First-principles data

Task: estimate the DFT (PBEsol) result for Cr5B3 [I4/mcm] (at 3 GPa).
Answer: volume 8.8 Å³/atom
In experiments on Cr5B3 (I4/mcm) at ambient pressure, the volume is 9.18 Å³/atom (diffraction).

Task: estimate the LAK result for Ti$_{3}$SeTe$_{5}$ [P3m1].
Answer: density of states within about 0.2 eV of the Fermi level 0.392 states/eV per atom

Task: estimate the HSE06+D3(BJ) result for C16H10O4S10 [P-1] (at 1 GPa) (remark: doubtful: the cell isn't fully relaxed).
Answer: theoretical smallest direct gap 1.438 eV

Task: estimate the HISS+SOC result for Pt$_{2}$AgAuGa$_{4}$ [Pm].
Answer: theoretical band gap 0.00 eV